Calculated properties

In the lab, FeGe2 (I4/mcm) shows a band gap of 0 eV (metallic, no gap). According to DFT (PBE), CuAl2-type iron digermanide (remark: not the ground state) has a computed band gap of 0.00 eV.
At the DFT (PBE) level, a B1 yttrium monobismuthide(001) slab (9.5 Å thick film) shows a mean distance to the nearest neighbour of 3.106 Å, a distance between the film's outermost nuclei of 6.575 Å and a shortest distance between two atoms of 3.040 Å.
According to MACE-MPA-0 (machine-learned potential), Ru substituting for Al (site 5 of 6) in Al6P2AsSb3 (space group Pmm2) (1 in 24) has a substitution energy of 1.40 eV.
According to DFT (PBEsol), a (010)-oriented film of V2O5 (divanadium pentoxide) (about 12 Å thick, with sulfur in place of the outermost oxygen) has an ionization potential of 6.68 eV.